Simulation summary

CaMg2S3 in P-3m1 by r²SCAN+rVV10 → calculated band gap 3.23 eV
BaLa3Ni6Pr2 in P2_1/m, pair: Ba La by a learned potential → cost of the cheapest exchange of two atoms by a learned potential, in cells that it relaxed and DFT didn't 0.09 eV, height of the lowest other order in the smallest cells, or in any if it lies clearly below the crystal, by a learned potential, in cells that it relaxed and DFT didn't -11 meV per atom
Na2Ca3S4 in R-3m by r2SCAN meta-GGA → density 2.38 g/cm³, energy above competing phases 45 meV/atom, cohesive energy 4.27 eV/atom
As3Ni2Pd2Te2 in R3m by r2SCAN meta-GGA → density 7.80 g/cm³, energy above competing phases 75 meV/atom, cohesive energy 3.66 eV/atom, states at Fermi level 0.52 per eV per atom
BaMg2Pt2 in I4/mmm by r2SCAN meta-GGA → density 8.43 g/cm³, cohesive energy 4.19 eV/atom, states at Fermi level 0.334 per eV per atom
SnGeO2 in Pc by vdW-DF3-opt2 → energy of formation -1.37 eV/atom
Zr3Si5/Si interface with 1/3 ML Ga in plane 1 and a doping concentration of 2.5 × 10²⁰ cm⁻³ by DFT (PBEsol) → work of separation 2.69 J/m², Fermi level's depth in the slab's own bands 0.0057 eV
CoSi2–Si junction (type B, boron fraction 1/3 in atomic layer 2, doping density N = 1.5 × 10²⁰ cm⁻³) by our DFT code (PBE) → work of separation 2.65 J/m², Fermi level's depth in the slab's own bands 0.071 eV, log10 of the n-type contact resistivity -7.84 Ω cm², log10 of the p-type contact resistivity -9.00 Ω cm²
Al2Si2Th in P4/mmm by r2SCAN meta-GGA → net moment 0.00 μB/atom
NiRhSi2 in P2_1/c by a learned potential, on a structure that the potential relaxed and DFT didn't → volume by a learned potential, on a structure that it relaxed and DFT didn't 12.78 Å³ per atom, formation energy by a learned potential, on a structure that it relaxed and DFT didn't -0.641 eV per atom, energy above rivals by a learned potential, on a structure that it relaxed and DFT didn't 13 meV per atom
PtSi3Th2 in Imm2 by r²SCAN+rVV10 → density 9.91 g/cm³, cohesive energy 6.62 eV/atom, states at Fermi level 0.34 per eV per atom
AlCe2Ru2 in Cmce by r2SCAN meta-GGA (remark: the magnetic order is undecided) → largest atomic moment 0.17 μB, magnetisation 0.05 T, size of the spin polarisation at Fermi level 2 %, lead of parallel spins over the best other order 1 meV per magnetic atom
Au on 3-plane BeTe on GaAs(110) by DFT (PBEsol) → log10 of the density of mid-gap states 13.55 per eV and cm²
Gd2PtAl4Si2 in I4/mmm by r2SCAN meta-GGA → net moment 0.00 μB/atom
AcRh2 in Fd-3m by r2SCAN meta-GGA → volume 19.8 Å³/atom
BCl3 reacting at 100°C by PySCF (B3LYP, small basis) → saddle energy on oxide 0.41 eV, reaction energy on oxide -0.56 eV, log10 of the selectivity for oxide -3.69, log10 of the exposure that coats the hole, in Pa·s 3.62
NiSiY in Pnma by DFT (PBE) → volume 17.1 Å³/atom
Si: the Si(001) surface with 1 B, 2 Cl and 3 Si added, structure c99f9a by our DFT code (PBEsol) → energy from the start -2.55 eV
NbPtAu in P4/nmm by r2SCAN meta-GGA → volume 16.6 Å³/atom
orthorhombic GeS in Pnma, (100) surface by r²SCAN+rVV10 → semilocal ionisation energy 5.04 eV, semilocal electron affinity 3.68 eV; vs measured: GeS (Pnma): electron affinity 4.11 eV (photoemission ionisation energy minus band gap); GeS (orthorhombic (GeS-type, Pnma)): ionisation energy 5.7 eV (photoemission)
Zn2Cd2STe3 on +0%-strained GaSb (cation first) by VASP (PBE) (remark: positive if it keeps its carrier in the second material) → valence band offset 0.927 eV, conduction band offset -0.190 eV
Heusler Ni2MnSn in Fm-3m by r2SCAN meta-GGA → largest atomic moment 3.84 μB, magnetisation 0.95 T, size of the spin polarisation at Fermi level 22 %, lead of parallel spins over the best other order 83 meV per magnetic atom; vs measured: saturation magnetisation 0.754 T (full Heusler, approximate value)
AlB2-type BaGa2 by DFT (PBE) → energy of formation -0.48 eV/atom
GaNaPd in P4/nmm by r²SCAN+rVV10 → energy of formation -0.41 eV/atom
monoclinic lead phosphate in C2/c by r2SCAN meta-GGA → density-of-states mass of the electrons 1.63 mₑ, electron mass in the lightest direction 0.53 mₑ, electron mass in the heaviest direction 2.08 mₑ, electrons' distance to the next band at their edge 1.01 eV, density-of-states mass of the holes 7.01 mₑ, hole mass in the lightest direction 1.68 mₑ
Ge with 40% Si, doped with 10^18.6 cm⁻³ Ga, grown at 900 °C by HSE (25% exact exchange in Si, 33% in Ge) defect energies with mass action → log10 of the holes per cm³ 18.47, supersaturation -0.806 eV
Ag2ScY(111) slab in Fm-3m by DFT (PBE) → surface energy 1.13 J/m2
CdNi2Tb2 in P4/mbm by r2SCAN meta-GGA → volume 19.7 Å³/atom
Ac2SbTe in I4_1/amd by DFT (PBEsol) → net moment 0.00 μB/atom
GaPtY in Pnma by r2SCAN meta-GGA → density 10.07 g/cm³, energy above competing phases -74 meV/atom, cohesive energy 5.42 eV/atom, states at Fermi level 0.52 per eV per atom
A15 Nb3Os in Pm-3n, interstitial O by r2SCAN meta-GGA → binding energy of one added O atom 1.60 eV, volume that one added O atom takes up 8.6 Å³, change of the cell's net moment with one O atom added 0.00 μB
IO6RbSb4(11-20) slab in P6/mmm by HSE06, with the vacuum from r²SCAN+rVV10 → ionisation energy by HSE06 at the most stable face 5.41 eV, electron affinity by HSE06 2.15 eV